Simulation summary

With PBE+D3(BJ), we obtain for ZrTiSn2Te8 (space group P2/m) (-0.8% biaxial strain in the (100) plane) an electronic density of states near the Fermi level (within about 0.4 eV) of 0.552 states/eV per atom, a strain energy of 0.882 meV per atom and a mean in-plane stress σ_∥ (positive = tensile) of -0.482 GPa.

With rev-vdW-DF2, we obtain for ordered NbS0.5SeTe0.5 (space group P3m1, No. 156) (ordered, space group P3m1, 19% unlike pairs) an electronic density of states near the Fermi level (within about 0.4 eV) of 0.803 states/eV per atom and a configurational energy relative to the ordered P3m1 structure containing 8% unlike pairs of 0.615 meV per atom.

With DFT (PBEsol), we obtain for CrNb3S6 (space group P6322) (+1.5% biaxial strain in the (10-10) plane) (remark: doubtful) an electronic density of states near the Fermi level (within about 0.4 eV) of 0.260 states/eV per atom and a strain energy of 4.639 meV per atom.

With DFT (PBE), we obtain for Ni4TiAs2 (space group P42/mnm, No. 136) (+1.5% [110] uniaxial strain) an electronic density of states near the Fermi level (within about 0.4 eV) of 0.878 states/eV per atom, a strain energy of 1.448 meV per atom and a σ (uniaxial, tension positive) of 2.094 GPa.

Calculations on TaZrHf2Se8 (space group P2/m, No. 10) (-0.5% [010] uniaxial strain) with PBE+D3(BJ) (remark: doubtful) yield an electronic density of states near the Fermi level (within about 0.4 eV) of 0.273 states/eV per atom.

With DFT (PBE), we obtain for WTiV2O8 (space group P2/m) (-3% uniaxial strain along [001]) an electronic density of states near the Fermi level (within about 0.4 eV) of 0.475 states/eV per atom, a spin polarization around the Fermi energy of 78.69 %, a maximum spin magnetic moment on a single atom of 1.390 μ_B, a strain energy of 4.752 meV per atom and a σ (uniaxial, tension positive) of -4.476 GPa.

Calculations on NbPCl (space group P-6m2, No. 187) (in the unit cell of NbPBr) with PBE+D3(BJ) yield an electronic density of states near the Fermi level (within about 0.4 eV) of 0.739 states/eV per atom.

With revTPSS, we obtain for pyrite-type PdSe2 an electronic density of states near the Fermi level (within about 0.4 eV) of 0.595 states/eV per atom.

Calculations on ordered CdSe0.5Te0.5 (space group Cm, No. 8) with DFT (PBEsol) yield an electronic density of states near the Fermi level (within about 0.4 eV) of 0.299 states/eV per atom.

In the lab, unstrained MnAuSb (F-43m) shows an ordered moment of 4.2 μB (for Mn). With AM05, we obtain for MnAuSb (space group I-4m2, No. 119) (in the unit cell of CuMnSb) an electronic density of states near the Fermi level (within about 0.4 eV) of 0.270 states/eV per atom and a maximum spin magnetic moment on a single atom of 3.945 μ_B.

With optB88-vdW, we obtain for WZr2HfF12 (space group R-3m, No. 166) (-0.75% [1-100] uniaxial strain) an electronic density of states near the Fermi level (within about 0.4 eV) of 0.514 states/eV per atom.

Calculations on Pd3YN2I2 (space group Cc, No. 9) (-1.5% (001) biaxial strain) with DFT (PBE) yield an electronic density of states near the Fermi level (within about 0.4 eV) of 0.412 states/eV per atom, a strain energy of 2.074 meV per atom and a mean in-plane stress σ_∥ (positive = tensile) of -0.953 GPa.

With PBE+D3(BJ), we obtain for Cd5Cu2 (space group P63/mmc, No. 194) (+1.5% uniaxial deformation along [0001], cell otherwise fixed) an electronic density of states near the Fermi level (within about 0.4 eV) of 0.240 states/eV per atom.

Calculations on MoTi2HfO8 (space group Imm2, No. 44) with r2SCAN+rVV10 yield an electronic density of states near the Fermi level (within about 0.4 eV) of 0.188 states/eV per atom, a spin polarization around the Fermi energy of 95.68 % and a maximum spin magnetic moment on a single atom of 1.556 μ_B.

With DFT (PBEsol), we obtain for NiCo3Si8 (space group C2/m, No. 12) (-0.5% (001) biaxial strain) an electronic density of states near the Fermi level (within about 0.4 eV) of 0.263 states/eV per atom, a strain energy of 0.592 meV per atom and a mean in-plane stress σ_∥ (positive = tensile) of -1.466 GPa.

With WC, we obtain for Sn4Cu3Au4Pd (space group C2/m, No. 12) (+1.6% [010] uniaxial strain) an electronic density of states near the Fermi level (within about 0.4 eV) of 0.355 states/eV per atom.